We ran PBEsol+DMFT on WPt2Ni in I4/mmm and found that its computed bandgap is 0.00 eV.

We ran DFT-HSE06 on Co2LiGe in Fm-3m and found that its computed bandgap is 0.00 eV.

When ordered Mg0.5Zn0.5Te in Pmc21 is calculated with DFT-HSE06, the computed bandgap is 2.54 eV.

When ZnCa3N2O in P4/mmm is calculated with DFT-PBEsol, the computed bandgap is 0.48 eV.

We ran B3PW91 on ordered TlCd0.5Zn0.5F3 in P4/mmm (remark: doubtful: the step to a band edge, which was taken from another method's bands, may not hold here) and found that its computed bandgap is 5.37 eV.

When Ag3As11 in Cm (-2% biaxial strain in the (001) plane) is calculated with optB88-vdW, the computed bandgap is 0.34 eV.

We ran DFT-HSE06 on bismuth metasilicate in Cmc21 (-2% uniaxial strain along [100]) and found that its computed bandgap is 3.90 eV.

We ran HSEsol on MgRb4P2 in R-3m (on the lattice of Rb4CdP2) and found that its computed bandgap is 1.01 eV.

When ordered KI0.25Cl0.25Br0.5 in I-4 (+2.25% biaxial strain in the (001) plane) is calculated with HSEsol, the computed bandgap is 4.97 eV.

We ran HSEsol on AuPdTi in I4mm and found that its computed bandgap is 0.00 eV.

Measurements on unstrained TaSe2 (P63/mmc) find a band gap of 0 eV (a metal, no gap). When 1T-tantalum(IV) selenide (+0.8% uniaxial strain along [11-20]) is calculated with HSE06+D3(BJ), the computed bandgap is 0.00 eV.

When Si0.5Ge0.5 (alloy, amorphous) is measured, the optical gap is 1.45 eV (film, hydrogenated a-Si,Ge:H, about 50 at.% Ge, glow discharge, Tauc plot). We ran LC-ωPBE on zinc-blende SiGe in F-43m (+2.4% biaxial strain in the (111) plane) and found that its computed bandgap is 5.16 eV.

We ran DFT-HSE06 on CuRhTa2 in P4/mmm and found that its computed bandgap is 0.00 eV.

When ordered Ga0.2In0.8P0.4As0.6 in Imm2 is calculated with SOGGA11, the computed bandgap is 0.17 eV.

When rhombohedral BiFeO3 in R3c (-3% biaxial strain in the (0001) plane, other dimensions held) is calculated with DFT-HSE06, the computed bandgap is 3.52 eV.

When Pb2CdO2I2 in C2/m is calculated with evGW0@r²SCAN, the computed bandgap is 3.02 eV.

We ran DFT-r2SCAN on ordered AlP0.5As0.5 in P3m1 (+3% uniaxial strain along [0001], other dimensions held) and found that its computed bandgap is 1.95 eV.

When CuRh2Ir2 in Cm (at 10 GPa) is calculated with HISS, the computed bandgap is 0.00 eV.

Experiment gives Zn2MgO3 (alloy, P63mc) a band gap of 3.99 eV (film, optical transmission). When Zn2MgO3 in P3m1 (+3% biaxial strain in the (0001) plane, other dimensions held) is calculated with DFT-PBEsol, the computed bandgap is 1.09 eV.

We ran GFN1-xTB (tight binding) on Pt2TiS2Se4 in P3m1 (-1% biaxial strain in the (0001) plane) (remark: doubtful: it relaxed to a cell whose proportions differ from the given one's by over 8%) and found that its computed bandgap is 0.00 eV.

When PtMgSrGe2 in I-4m2 (+1.5% biaxial strain in the (001) plane) is calculated with DFT-HSE06, the computed bandgap is 0.00 eV.

When CdMnSr2O2Se2 in Cm is calculated with DFT-HSE06, the computed bandgap is 2.58 eV.

We ran DSH on Te4Sb3AsBr4 in Cm (on the lattice of Te4Sb3AsI4) and found that its computed bandgap is 1.41 eV.

When Nb3S2 in I4/mmm is calculated with HSE06+D3(BJ), the computed bandgap is 0.00 eV.

When Ga2AgNaS4 in I-4 is calculated with PBEsol+D3, the computed bandgap is 1.81 eV.

When Al2B3N5 in R3m is calculated with SCAN0, the computed bandgap is 5.16 eV.

As measured, BP (phase not stated) has a band gap of 2.1 eV (indirect, approximate). We ran DFT-HSE06 on BP in R-3m and found that its computed bandgap is 1.51 eV.

We ran DFT-r2SCAN on ordered AlP0.6As0.4 in Imm2 and found that its computed bandgap is 1.67 eV.

We ran vdW-DF3-opt1 on WGeSi in P-62m and found that its computed bandgap is 0.00 eV.

We ran DFT-r2SCAN on Co7Ir in Fm-3m (on the lattice of IrRh7) and found that its computed bandgap is 0.00 eV.

We ran DFT-HSE06 on BaSnF6 in Fm-3m and found that its computed bandgap is 8.18 eV.

When ordered Sn0.5Ge0.5S0.5Te0.5 in R3m (+2.4% biaxial strain in the (0001) plane, other dimensions held) is calculated with evGW0@r²SCAN, the computed bandgap is 0.28 eV.